First-principles data

SiGe2C [P-4m2, tetragonal] (uniaxial strain ε = +1.5% along [100]) was studied in DFT-PBEsol (remark: without LO-TO splitting), where its highest-frequency Γ mode without LO–TO splitting equals 570 1/cm.
Within PET-OMat-S (machine-learned potential), a two-dimensional structure of MnBi2S4 (remark: without LO-TO splitting) is found to have a highest-frequency Γ mode without LO–TO splitting of 273 1/cm.
Within MACE-MPA-0 (machine-learned potential), AlGa2N2As [I-4m2, tetragonal] (remark: doubtful: it relaxed to a cell whose proportions differ from the given one's by over 8%; without LO-TO splitting) is found to have a highest-frequency Γ mode without LO–TO splitting of 466 1/cm.
Within r²SCAN+D3(BJ), WS2 [P63/mmc] (+2% uniaxial strain along [11-20]) (remark: without LO-TO splitting) is found to have a highest-frequency Γ mode without LO–TO splitting of 441 1/cm. As measured, unstrained WS2 (P63/mmc) has a highest zone-centre phonon of 438.3 cm⁻¹ (powder, 300 K, infrared reflectance).
Within DFT-PBE, hafnium silicate [P-4m2, tetragonal] (remark: without LO-TO splitting) is found to have a highest-frequency Γ mode without LO–TO splitting of 752 1/cm. When HfSiO4 (I41/amd) is measured, the highest zone-centre phonon is 1022 cm⁻¹ (powder, Raman spectroscopy).
Within GFN1-xTB (tight binding), NbMoSSe3 [P3m1, trigonal] (remark: without LO-TO splitting) is found to have a highest-frequency Γ mode without LO–TO splitting of 320 1/cm.
Within DFT-PBE, 3R-CuRhO2 (under biaxial strain of +3.6% in the (0001) plane) (remark: without LO-TO splitting) is found to have a highest-frequency Γ mode without LO–TO splitting of 663 1/cm.
Within DFT-PBE, a two-dimensional structure of lead iodide (-1% in-plane biaxial strain) (remark: without LO-TO splitting) is found to have a highest-frequency Γ mode without LO–TO splitting of 118 1/cm.
wurtzite AlAs [P63mc] was studied in r²SCAN+rVV10 (remark: without LO-TO splitting), where its highest-frequency Γ mode without LO–TO splitting equals 370 1/cm. As measured, AlAs (zinc blende, F-43m) has a highest zone-centre phonon of 363 cm⁻¹ (Raman).
SnSi9 [Imm2, orthorhombic] was studied in PET-OMAD-S (machine-learned potential) (remark: without LO-TO splitting), where its highest-frequency Γ mode without LO–TO splitting equals 492 1/cm.
Mg2InAlO5 [P63/mmc, hexagonal] was studied in MACE-MPA-0 (machine-learned potential) (remark: without LO-TO splitting), where its highest-frequency Γ mode without LO–TO splitting equals 699 1/cm.
Within PET-OMat-S (machine-learned potential), trigonal Te [P3221] (remark: without LO-TO splitting) is found to have a highest-frequency Γ mode without LO–TO splitting of 134 1/cm. Experiment gives Te (P3221) a highest zone-centre phonon of 141 cm⁻¹ (Raman at room temperature).
zinc tin antimonide [I-42d, tetragonal] (uniaxially strained by +1.6% along [001], zero transverse strain) was studied in DFT-PBEsol (remark: without LO-TO splitting), where its highest-frequency Γ mode without LO–TO splitting equals 196 1/cm.
Within DFT-PBEsol, InYO3 [P3m1, trigonal] (lattice parameters set to LaYO3 values) (remark: without LO-TO splitting) is found to have a highest-frequency Γ mode without LO–TO splitting of 457 1/cm. Experiment gives unstrained InYO3 (P63cm) a highest zone-centre phonon of 611 cm⁻¹ (powder, 295 K, Raman).
Within PET-MAD-S 1.6 (machine-learned potential), SrHfH6 [C2/m, monoclinic] (remark: without LO-TO splitting) is found to have a highest-frequency Γ mode without LO–TO splitting of 1361 1/cm.
Within rigid-ion Morse (force field), LiAlSn2O6 [R3, rhombohedral] (remark: without LO-TO splitting) is found to have a highest-frequency Γ mode without LO–TO splitting of 811 1/cm.
InSbSe3 [R3m] (+1.5% biaxial strain in the (0001) plane, other dimensions held) was studied in rVV10 (remark: without LO-TO splitting), where its highest-frequency Γ mode without LO–TO splitting equals 184 1/cm.
In3AlGa2P6 [P31m, trigonal] was studied in PET-OMat-S (machine-learned potential) (remark: without LO-TO splitting), where its highest-frequency Γ mode without LO–TO splitting equals 400 1/cm.
Within r²SCAN+rVV10, ZrAs [Fm-3m] (remark: without LO-TO splitting) is found to have a highest-frequency Γ mode without LO–TO splitting of 232 1/cm.
Within PET-OMat-S (machine-learned potential), Zr4Al2CN [P-3m1, trigonal] (remark: without LO-TO splitting) is found to have a highest-frequency Γ mode without LO–TO splitting of 575 1/cm.
aluminum niobate [Cmmm, orthorhombic] (uniaxial strain ε = +3% along [001]) was studied in DFT (LDA) (remark: without LO-TO splitting), where its highest-frequency Γ mode without LO–TO splitting equals 835 1/cm.
Ti2Zr2MoC5 [R3m] was studied in MACE-MPA-0 (machine-learned potential) (remark: without LO-TO splitting), where its highest-frequency Γ mode without LO–TO splitting equals 649 1/cm.
L10 CuNi (uniaxial strain ε = +3% along [100]) was studied in DFT (r2SCAN) (remark: without LO-TO splitting), where its highest-frequency Γ mode without LO–TO splitting equals 288 1/cm.
Within Tersoff (force field), SiGe [R-3m] (-1% biaxial strain in the (11-20) plane) (remark: without LO-TO splitting) is found to have a highest-frequency Γ mode without LO–TO splitting of 515 1/cm. As measured, Si0.5Ge0.5 (diamond-type random alloy, Fd-3m) has a highest zone-centre phonon of 490 cm⁻¹ (film, 300 K, Raman scattering).